{"formula": "trigonal TlPbCrF6", "sg": "P-31c", "xc": "r²SCAN", "maximum atom-resolved spin moment [μ_B]": 2.870}
{"formula": "GaAl3As4", "sg": "Amm2", "case": "+2.4% biaxial strain in the (100) plane", "xc": "PBEsol", "strain energy per atom [meV per atom]": 11.79, "mean in-plane stress σ_∥ (positive = tensile) [GPa]": 3.406}
{"formula": "RhCuAl4", "sg": "P4/mmm", "xc": "PET-OMat-S (machine-learned potential)", "C44 [GPa]": 43.19, "Hill-averaged Poisson ratio": 0.318, "v_L (polycrystal) [km s⁻¹]": 6.085, "polycrystalline transverse sound velocity [km s⁻¹]": 3.143, "Debye characteristic temperature from elastic data [K]": 409.5}
{"formula": "orthorhombic GeOHCl", "sg": "Pmm2", "xc": "MS2", "volume [Å^3/atom]": 15}
{"formula": "tetragonal BaCaSn2O6", "sg": "P4/mmm", "xc": "rigid-ion Morse (force field)", "softest optical mode frequency at q = 0 (negative if unstable) [1/cm]": -64.19}
{"formula": "orthorhombic Ag2TeO3", "sg": "Pma2", "xc": "PBE", "remark": "doubtful: it includes the strain energy of another functional's geometry", "enthalpy of formation [eV atom⁻¹]": -0.4}
{"formula": "cubic RbPbBr3", "xc": "TPSS", "volume [Å^3/atom]": 43}
{"formula": "rhombohedral AgAlSSe", "sg": "R3m", "case": "+3% (0001) biaxial strain", "xc": "revPBE+D3(BJ)", "calculated VBM–CBM gap [eV]": 0.0}
{"formula": "GeSc2SeTe3", "case": "2D form", "xc": "rev-vdW-DF2", "remark": "doubtful", "ionization potential [eV]": 4.9}
{"formula": "monoclinic In6Te7", "sg": "P21/m", "xc": "PBE", "calculated VBM–CBM gap [eV]": 0.0}
{"formula": "rhombohedral CsO3Cl", "sg": "R3m", "case": "-0.75% (11-20) biaxial strain", "xc": "PBE", "remark": "without LO-TO splitting", "highest phonon wavenumber at q = 0 (without LO–TO splitting) [1/cm]": 878}
{"formula": "cubic CaF2", "case": "-1% (001) biaxial strain", "xc": "PBE", "strain energy per atom [meV per atom]": 1.598, "mean in-plane stress σ_∥ (positive = tensile) [GPa]": -1.794}
{"formula": "rock-salt LaTe", "sg": "Fm-3m", "xc": "PBEsol", "C44 [GPa]": 7.75, "Hill-averaged Poisson ratio": 0.335}
{"formula": "inverse spinel Mg2TiO4", "sg": "Imma", "xc": "PBE", "enthalpy of formation [eV atom⁻¹]": -2.9, "experimental value": "Mg2TiO4 (Fd-3m): formation enthalpy -2164 kJ/mol (298 K)"}
{"formula": "hexagonal Hf3Ru3BiAsP", "sg": "P-6", "xc": "PBE", "calculated VBM–CBM gap [eV]": 0.0}
{"formula": "orthorhombic MnIr2Au", "sg": "Pmm2", "case": "in the MnCo2Au lattice", "xc": "r²SCAN", "electronic density of states near the Fermi level (within about 0.2 eV) [states/eV per atom]": 0.697, "mean Fermi speed [10⁵ m/s]": 2.769, "spin polarization ratio near the Fermi energy [%]": -6.45, "maximum atom-resolved spin moment [μ_B]": 3.533}
{"formula": "HfZrO4", "sg": "Pc", "xc": "PBE", "calculated lowest direct bandgap [eV]": 3.965}
{"formula": "tetragonal KNaMgF4", "sg": "I4mm", "case": "under biaxial strain of -3.6% in the (001) plane, other dimensions fixed", "xc": "HSE06@PBE", "calculated lowest direct bandgap [eV]": 8.926}
{"formula": "rhombohedral Ni3Cu3Sn2", "sg": "R-3m", "case": "at 2.5 gigapascals", "xc": "r²SCAN", "calculated VBM–CBM gap [eV]": 0.0}
{"formula": "wurtzite GaSb", "xc": "r²SCAN", "calculated VBM–CBM gap [eV]": 0.4, "experimental value": "GaSb (P63mc): band gap 0.84 eV (nanostructure, monochromated valence EELS onset)"}
{"formula": "MnCoOS", "sg": "Cm", "case": "+1% uniaxial strain along [010]", "xc": "PBE", "maximum atom-resolved spin moment [μ_B]": 4.074, "strain energy per atom [meV per atom]": 0.423, "uniaxial stress (+ tensile, − compressive) [GPa]": 0.911}
{"formula": "HfTiZr2O8", "sg": "P-42m", "case": "+3% uniaxial strain along [001]", "xc": "PET-MAD-S 1.6 (machine-learned potential)", "strain energy per atom [meV per atom]": 6.987, "uniaxial stress (+ tensile, − compressive) [GPa]": 6.371}
{"formula": "CdCl2", "case": "2D form, biaxially strained in plane by -0.8%", "xc": "LDA", "softest optical mode frequency at q = 0 (negative if unstable) [1/cm]": 131.8}
{"formula": "trigonal In2AlN3", "sg": "P-3m1", "case": "at 8 gigapascals", "xc": "MACE-MPA-0 (machine-learned potential)", "volume [Å^3/atom]": 11}
{"formula": "tetragonal LaYAl2O6", "sg": "P4/mmm", "case": "at 1.5 gigapascals", "xc": "HSE06@PBE", "calculated VBM–CBM gap [eV]": 4.9}
{"formula": "tetragonal RbYCr2O6", "sg": "P4/mmm", "case": "(110)-layered antiferromagnetic order", "xc": "PBE", "maximum atom-resolved spin moment [μ_B]": 1.497, "total energy with respect to the ferromagnetically initialized calculation [meV per Cr atom]": -70.46}
{"formula": "tetragonal FeCoPt2", "sg": "I-4m2", "case": "in the FeCoNi2 lattice", "xc": "PBE", "electronic density of states near the Fermi level (within about 0.2 eV) [states/eV per atom]": 1.095, "mean Fermi speed [10⁵ m/s]": 2.770, "spin polarization ratio near the Fermi energy [%]": 3.95, "maximum atom-resolved spin moment [μ_B]": 2.389, "direction-averaged ω_p [eV]": 5.793, "ħω_p,ab [eV]": 5.755}
{"formula": "CdI2-type SnSe2", "case": "[11-20] axis strained by +1.5%, remaining dimensions unchanged", "xc": "PBE+D3", "softest optical mode frequency at q = 0 (negative if unstable) [1/cm]": 118.3}
{"formula": "trigonal MgCdNF", "sg": "P3m1", "xc": "PBEsol", "remark": "without LO-TO splitting", "highest phonon wavenumber at q = 0 (without LO–TO splitting) [1/cm]": 562}
{"formula": "tetragonal HfNi2Si2", "sg": "I4/mmm", "xc": "PBE", "volume [Å^3/atom]": 14}
{"formula": "Pt2SnSi", "sg": "Pmc21", "xc": "PBEsol", "mass per unit volume [g/cm^3]": 12.82, "average nearest-neighbor distance [Å]": 2.433, "lattice parameter along the a axis [Å]": 3.764, "length of lattice vector b [Å]": 6.360, "lattice parameter c [Å]": 5.811, "average distance from the Sn site to its 8 nearest neighbors [Å]": 2.828}
{"formula": "monoclinic HfSiO4", "sg": "P21/m", "xc": "PBE", "average distance from the Si site to its 5 nearest neighbors [Å]": 1.749}